Formula; Symmetry; System; Method; Remark; Result; measured
Ti5MoN6; C2/m; -3.6% uniaxial strain along [001], other dimensions held; SCAN; -; average DOS within approximately ±0.4 eV of the Fermi level 0.407 states/eV per atom; -
Ti2ZrHfSi2Ge2; Pm; -3% biaxial strain in the (100) plane; revPBE; -; average DOS within approximately ±0.4 eV of the Fermi level 0.397 states/eV per atom; -
Sn2Si4C5Ge; P3m1; +3.6% biaxial strain in the (10-10) plane, other dimensions held; r2SCAN; -; "average DOS within approximately ±0.4 eV of the Fermi level 0.117 states/eV per atom; E_strain 40.19 meV atom⁻¹; mean biaxial stress (tension positive) 12.08 GPa"; -
GaIn2As3; Cmcm; at 6 GPa; MS2; -; average DOS within approximately ±0.4 eV of the Fermi level 0.447 states/eV per atom; -
zirconium telluride (ZrTe2); Cmce; -; r2SCAN; -; average DOS within approximately ±0.4 eV of the Fermi level 0.229 states/eV per atom; -
Ti-Sn compound Ti5Sn3; P63/mcm; +2.4% biaxial strain in the (0001) plane; PBE; -; "average DOS within approximately ±0.4 eV of the Fermi level 0.990 states/eV per atom; E_strain 16.91 meV atom⁻¹; mean biaxial stress (tension positive) 5.831 GPa"; -
HfTi7N8; P2/m; -1.5% biaxial strain in the (100) plane, other dimensions held; r2SCAN; -; "average DOS within approximately ±0.4 eV of the Fermi level 0.384 states/eV per atom; E_strain 10.55 meV atom⁻¹; mean biaxial stress (tension positive) -11.71 GPa"; -
Hf5ZrN6; P-3m1; -; LAK; -; average DOS within approximately ±0.4 eV of the Fermi level 0.307 states/eV per atom; -
Rb-Au-Ga compound RbAu4Ga6; P-6m2; -; PBEsol+D3; -; average DOS within approximately ±0.4 eV of the Fermi level 0.310 states/eV per atom; -
HfZrTi2Se8; P2/m; -; optB88-vdW; -; average DOS within approximately ±0.4 eV of the Fermi level 0.233 states/eV per atom; -
Ru-Ni-Al compound Ru2NiAl3; Pmmm; +2.25% uniaxial strain along [100]; r²SCAN+rVV10; -; "average DOS within approximately ±0.4 eV of the Fermi level 0.320 states/eV per atom; E_strain 5.498 meV atom⁻¹; σ_uniaxial (tensile > 0) 6.012 GPa"; -
Mg-Al-Ga compound Mg14AlGa; P-6m2; -; optB88-vdW; -; average DOS within approximately ±0.4 eV of the Fermi level 0.395 states/eV per atom; -
Y2CoZn4Pb4; Pmm2; +2% biaxial strain in the (010) plane; LDA; -; average DOS within approximately ±0.4 eV of the Fermi level 0.511 states/eV per atom; -
Ba-Zr-Ni compound BaZrNi10; P6/mmm; -; PBEsol; -; "average DOS within approximately ±0.4 eV of the Fermi level 1.211 states/eV per atom; spin polarization near the Fermi level -34.15 %; maximum site-projected spin moment 0.365 Bohr magnetons"; -
SiC; Pmm2; +3% biaxial strain in the (100) plane; GFN1-xTB (tight binding); doubtful: it relaxed to a cell whose proportions differ from the given one's by over 8%; "average DOS within approximately ±0.4 eV of the Fermi level 0.292 states/eV per atom; E_strain 19.26 meV atom⁻¹; mean biaxial stress (tension positive) 7.760 GPa"; -
Cu2Ca3O4Cl2; I4/mmm; -; PBE; doubtful; average DOS within approximately ±0.4 eV of the Fermi level 0.148 states/eV per atom; -
copper chromium selenide (CuCr2Se4); Fd-3m; +1.6% uniaxial strain along [001], other dimensions held; PBEsol; -; "average DOS within approximately ±0.4 eV of the Fermi level 0.352 states/eV per atom; spin polarization near the Fermi level 66.67 %; maximum site-projected spin moment 2.778 Bohr magnetons; E_strain 1.830 meV atom⁻¹; σ_uniaxial (tensile > 0) 1.988 GPa"; unstrained CuCr2Se4 (Fd-3m): ordered moment 2.81 μB (for Cr, neutron diffraction)
tantalum titanium molybdenum sulfide (Ta2TiMoS8); Pmm2; -0.5% biaxial strain in the (010) plane; optB88-vdW; -; "average DOS within approximately ±0.4 eV of the Fermi level 0.619 states/eV per atom; E_strain 0.614 meV atom⁻¹; mean biaxial stress (tension positive) -1.259 GPa"; -
Ta2Si4C5; R-3m; at 4.5 GPa; rVV10; -; average DOS within approximately ±0.4 eV of the Fermi level 0.181 states/eV per atom; -
MgVPCl; P4/mmm; on the lattice of MgVPBr; PBEsol; doubtful; average DOS within approximately ±0.4 eV of the Fermi level 0.754 states/eV per atom; -
hafnium titanium vanadium nitride (Hf2TiVN4); P2/m; -1.6% biaxial strain in the (001) plane; PBE; -; "average DOS within approximately ±0.4 eV of the Fermi level 0.368 states/eV per atom; maximum site-projected spin moment 1.114 Bohr magnetons; E_strain 8.492 meV atom⁻¹; mean biaxial stress (tension positive) -8.215 GPa"; -
zirconium titanium silicide (Zr3Ti5Si8); Pmm2; at 2 GPa; r2SCAN; -; average DOS within approximately ±0.4 eV of the Fermi level 0.516 states/eV per atom; -
Au-Pd-In-Sn compound Au2PdIn3Sn6; Cm; -1.5% biaxial strain in the (100) plane; PBEsol; -; "average DOS within approximately ±0.4 eV of the Fermi level 0.428 states/eV per atom; E_strain 2.043 meV atom⁻¹; mean biaxial stress (tension positive) -0.919 GPa"; -
Si2CGe; Cm; -; LDA; -; average DOS within approximately ±0.4 eV of the Fermi level 0.137 states/eV per atom; -
Nb4KO5F; P4/mmm; -; PBEsol; -; average DOS within approximately ±0.4 eV of the Fermi level 0.236 states/eV per atom; -
tungsten molybdenum tantalum sulfide (WMoTa2S8); P3m1; at 3 GPa; PBE+D3(BJ); -; average DOS within approximately ±0.4 eV of the Fermi level 0.317 states/eV per atom; -
Y-123 (Cu3Ba2YO7); -; +2.25% shear strain between [010] and [100]; PW91; -; average DOS within approximately ±0.4 eV of the Fermi level 0.323 states/eV per atom; -
AlGa3N3P; P3m1; +3% shear strain between [11-20] and [1-100]; PBE+D3; -; average DOS within approximately ±0.4 eV of the Fermi level 0.059 states/eV per atom; -
W3TaS2Se6; P3m1; -; GFN1-xTB (tight binding); -; average DOS within approximately ±0.4 eV of the Fermi level 0.280 states/eV per atom; -
Co-Ag-Cu compound CoAgCu2; P6/mmm; -; r2SCAN; -; "average DOS within approximately ±0.4 eV of the Fermi level 0.536 states/eV per atom; spin polarization near the Fermi level -47.24 %; maximum site-projected spin moment 2.010 Bohr magnetons"; -
normal spinel Al2NiO4; -; +1.5% uniaxial strain along [110], other dimensions held; PBEsol; doubtful; "average DOS within approximately ±0.4 eV of the Fermi level 0.417 states/eV per atom; spin polarization near the Fermi level -99.88 %"; -
tungsten molybdenum chromium nitride (W3Mo2CrN6); C2/m; +2.4% biaxial strain in the (001) plane, other dimensions held; PBE; -; "average DOS within approximately ±0.4 eV of the Fermi level 0.474 states/eV per atom; spin polarization near the Fermi level 13.14 %; maximum site-projected spin moment 2.216 Bohr magnetons; E_strain 27.77 meV atom⁻¹; mean biaxial stress (tension positive) 17.71 GPa"; -